Computed values

Q: What does DFT-PBE give for the (100) surface of Te5Se [P2] (11.6 Å film)?
A: The surface formation energy is 0.4 J/m².

Task: estimate the DFT-PBEsol result for neutral antisite arsenic on the gallium sublattice (As_Ga) (site 3 of 5) in Ga5AlAs6 [P1, triclinic] (24-atom host supercell, chemical potentials taken from the elemental phases) (remark: doubtful).
Answer: defect formation enthalpy ΔHf 1.9 eV

Task: estimate the HSE06@PBE result for ferroelectric LiTaO3 [R3c, rhombohedral].
Answer: calculated electronic band gap 5.7 eV
Measurements on it find a band gap of 4.6 eV.

Task: estimate the PET-OMat-S (machine-learned potential) result for LaCu3Pt2 [P6/mmm, hexagonal].
Answer: bulk modulus B0 126 GPa

Task: estimate the DFT-PBEsol result for face-centered cubic Au.
Answer: bulk modulus B0 170 GPa
Experimentally, it has a bulk modulus of 169 GPa (298 K).

Task: estimate the WC result for Cl substituting for O in a sheet of MgTiO3 (1 in 18).
Answer: cell spin magnetic moment 1 Bohr magnetons and maximum spin magnetic moment on a single atom 0.338 Bohr magnetons

Q: What does DFT-PBEsol give for FeCoNi2B2 [Fmm2, orthorhombic]?
A: The atomic volume is 9 Å³/atom.

Q: What does LAK give for neutral antisite aluminum on the arsenic sublattice (Al_As) (site 4 of 4) in In3AlAs4 [R3m, rhombohedral] (32-atom host supercell, chemical potentials taken from the elemental phases) (remark: doubtful: it includes the strain energy of another functional's geometry)?
A: The defect formation enthalpy ΔHf is 2.7 eV.

Task: estimate the DFT-PBE result for substitutional iron on the bismuth site (Fe_Bi) (site 3 of 4) in Bi2Te [P-3m1, trigonal] (substituted fraction x = 1/24).
Answer: cell length a 4.527 Å, c lattice constant 23.44 Å, mean dopant-site bond length (CN = 6) 2.826 Å and ΔV_atom/V_atom -2.587 %

Task: estimate the DFT (LDA) result for a slab model of the (100) surface of Ga5As2Sb3 (≈8-Å-thick layer, film plane {110} in the underlying cubic frame).
Answer: electron affinity χ 4.2 eV

Q: What does DFT-PBEsol give for CdZnSSe [Pmm2, orthorhombic]?
A: The calculated widest gap in the density of states around EF is 0.896 eV and the calculated HOMO-LUMO gap is 0.896 eV.
Experiment gives Cd0.5Zn0.5S0.5Se0.5 (wurtzite, P63mc) a band gap of 2.43 eV (film, 300 K, optical transmission).

Task: estimate the DFT-PBE result for the L21 MnAu2Al (110) surface (4.5 Å slab).
Answer: magnetic moment 1.1 μB/atom

Q: What does DFT-PBE give for a neutral Ti vacancy in TiGa3N4 [Pm-3m] (32-atom cell, from the pure elements)?
A: The defect formation enthalpy ΔHf is 2.2 eV.

Task: estimate the PET-OMAD-S (machine-learned potential) result for Si2CGe [P3m1].
Answer: ΔHf 0.3 eV atom⁻¹

Task: estimate the rVV10 result for a sheet of SnCuO2 [P4mm] (2 layers) (remark: doubtful).
Answer: workfunction 5.4 eV

Task: estimate the DFT-PBE result for a neutral N interstitial in TaNbC2 [R-3m] (28-atom cell).
Answer: N(E) within ~0.4 eV of EF 0.309 states/eV per atom

Task: estimate the DFT-r2SCAN result for the (111) surface of Ag3Pt [Pm-3m] (6.9 Å film) (remark: doubtful: it includes the strain energy of another functional's geometry).
Answer: surface formation energy 1.0 J/m²

Task: estimate the WC result for a two-dimensional crystal of LaYC2I2 [Cm, monoclinic] (1-layer slab) (remark: doubtful).
Answer: workfunction 4.6 eV

Q: What does DFT-PBE give for a neutral indium-site vacancy (V_In) (site 1 of 3) in InAlN2 [P3m1, trigonal] (36 atoms per supercell)?
A: The average outward breathing displacement of the defect's nearest neighbours is 0.097 Å and the displacement d_max of the most displaced host atom is 0.129 Å.

Task: estimate the DFT-PBE result for substitutional magnesium on the zinc site (Mg_Zn) (site 3 of 4) in CdZn2O3 [P3m1, trigonal] (substituted fraction x = 1/12).
Answer: cell length a 3.384 Å, c lattice constant 16.74 Å, mean dopant-site bond length (CN = 4) 2.014 Å and ΔV_atom/V_atom -0.076 %

Q: What does DFT-r2SCAN give for Sn2GeSiO8 [C2/m, monoclinic]?
A: The atomic volume is 10 Å³/atom.

Task: estimate the DFT-PBE result for substitutional gallium on the hafnium site (Ga_Hf) (site 1 of 2) in HfSeS [P3m1, trigonal] (substituted fraction x = 1/8) (remark: doubtful).
Answer: cell spin magnetic moment 0.429 Bohr magnetons and maximum spin magnetic moment on a single atom 0.096 Bohr magnetons

Task: estimate the DFT-PBE result for Ta4Ti2NbVB8 [C2/m, monoclinic] (remark: doubtful: it includes the strain energy of another functional's geometry).
Answer: mixing energy relative to Ta2TiVB4 and Ta2TiNbB4 in the P2/m structure 4.968 meV per atom

Q: What does DFT-PBEsol give for Ge8CoSi23 [I-42m, tetragonal]?
A: The cell length a is 10.96 Å and the c lattice constant is 10.86 Å.

Q: What does PET-OMat-S (machine-learned potential) give for substitutional palladium on the nickel site (Pd_Ni) in NiRu3Al4 [Im-3m, cubic] (substituted fraction x = 1/4)?
A: The substitution energy E_sub is -0.6 eV.

Q: What does DFT-PBEsol give for the PdCoO2 delafossite (11-20) surface (5.6 Å slab)?
A: The surface formation energy is 1.7 J/m².

Task: estimate the DFT-PBE result for the LaAuO2 (11-20) surface [R-3m, rhombohedral] (5.8 Å slab) (remark: doubtful).
Answer: closest atom–atom distance 2.000 Å

Task: estimate the DFT (LDA) result for TiWC2 [R-3m, rhombohedral].
Answer: ΔHf -0.5 eV atom⁻¹

Task: estimate the DFT-PBEsol result for the Tl3Br2I (11-20) surface [P-6m2, hexagonal] (9.1 Å slab).
Answer: electron affinity χ 2.9 eV

Q: What does PET-OMat-S (machine-learned potential) give for the (10-10) surface of 4H-SiC [P63mc] (8.0 Å film, hydrogen-capped)?
A: The surface formation energy with respect to the bulk and H2 molecules is -0.170 J/m².

Q: What does DFT-r2SCAN give for HfW [Pm-3m, cubic]?
A: The N(E) within ~0.2 eV of EF is 1.480 states/eV per atom and the mean carrier speed at the Fermi energy is 5.266 10⁵ m/s.

Task: estimate the PBE+D3 result for a two-dimensional crystal of Ga2TeSe [P63mc, hexagonal] (3 ML).
Answer: electron effective mass m* 0.14 mₑ